aluminum monoselenide (AlSe) in No. 225 was studied in DFT (LDA), where its density of states within about 0.2 eV of the Fermi energy equals 0.440 states/eV per atom and its avg. Fermi velocity v_F equals 8.849 10⁵ m/s. Sn4Si3C in No. 156 ((0001)-plane biaxial strain: +2.25%) was studied in DFT (LDA), where its density of states within about 0.2 eV of the Fermi energy equals 0.141 states/eV per atom, its E_strain equals 11.62 meV atom⁻¹ and its mean in-plane normal stress in the tension-positive convention equals 3.467 GPa. NaAgIn2S4 in No. 82 was studied in DFT (LDA), where its average volume per atom equals 24.2 Å3/atom. Nb4Ta3Mo2 in No. 164 was studied in PET-OMAD-S (machine-learned potential), where its average volume per atom equals 17.0 Å3/atom. bismuth tetroxide (BiO2) in No. 15 (uniaxial strain ε = +1% along [001]) was studied in TM, where its average volume per atom equals 14.2 Å3/atom. In experiments on unstrained BiO2 (C2/c), the volume is 13.98 Å³/atom (diffraction). Within DFT (PBEsol), TlZnInI2Br4 in No. 5 is found to have a lowest q = 0 optical phonon frequency ν_opt (minus sign if imaginary) of 27.65 cm⁻¹, a mean electronic dielectric constant ε_∞ of 4.841 and a polarization-averaged long-wavelength refractive index of 2.200. Within r2SCAN+SOC, PdNi in No. 221 is found to have a net spin moment of 0.56 μB per atom. Within DFT (PBEsol), TaNiGe in P63mc is found to have a theoretical band gap of 0.00 eV.